DFT results

| Crystal | Symmetry | Case | expt. | Method | Remark | Result |
|---|---|---|---|---|---|---|
| tetragonal Gd$_2$Cu$_2$In | #127 | - | - | r²SCAN | - | cell volume per atom 22 Å3/atom |
| RbCuZnS2 | I-4m2 | - | - | r2SCAN+rVV10 | - | cell volume per atom 20 Å3/atom |
| orthorhombic CuSiO$_2$F$_2$ | #74 | - | - | r2SCAN+rVV10 | - | ΔE$_f$ -2.4 eV atom⁻¹ |
| half-Heusler HfIrSb | - | - | - | r²SCAN | - | bulk modulus 169 GPa |
| LiMg2GaS4 | I-42m | - | - | HSE | - | calculated E$_g$^dir 4.37 eV |
| monoclinic Pm$_4$N$_2$Se$_3$ | #12 | - | - | HSE | 4f levels left out | calculated E$_{gap}$ 2.0 eV |
| trigonal K$_3$BiV$_2$O$_8$ | #164 | - | - | r²SCAN | - | volumetric mass density 3.93 g/cc; formation energy with respect to competing phases 26 meV per atom; E$_{coh}$ per atom 4.94 eV atom⁻¹ |
| U2ONS2 | P-4m2 | compare: mixture | - | GGA-PBE | - | volume per atom (PBE) 15.95 Å3/atom; formation energy ΔE$_f$ at the Perdew–Burke–Ernzerhof level -1.908 eV atom⁻¹; maximum atomic magnetic moment (PBE) 1.29 μB |
| cubic Co$_2$MnAl | #225 | - | Co2MnAl (alloy, Pm-3m): formation enthalpy = -110.4 kJ/mol (298 K, high-temperature direct synthesis calorimetry) | r²SCAN | - | ΔE$_f$ -0.4 eV atom⁻¹ |
| trigonal CsBe$_2$H$_3$Cl$_2$ | #150 | - | - | r2SCAN+rVV10 | - | cell volume per atom 20 Å3/atom |
| orthorhombic BiInS$_3$ | #62 | - | BiInS3 (Pnma): band gap = 1.3 eV (film, 500 nm, optical absorption) | HSE06+D3 | - | calculated E$_g$^dir 2.34 eV; volumetric mass density 6.11 g/cc; formation energy with respect to competing phases -3 meV per atom |
| triclinic VNS$_4$ | #2 | - | - | r2SCAN+rVV10 | - | cell volume per atom 21 Å3/atom |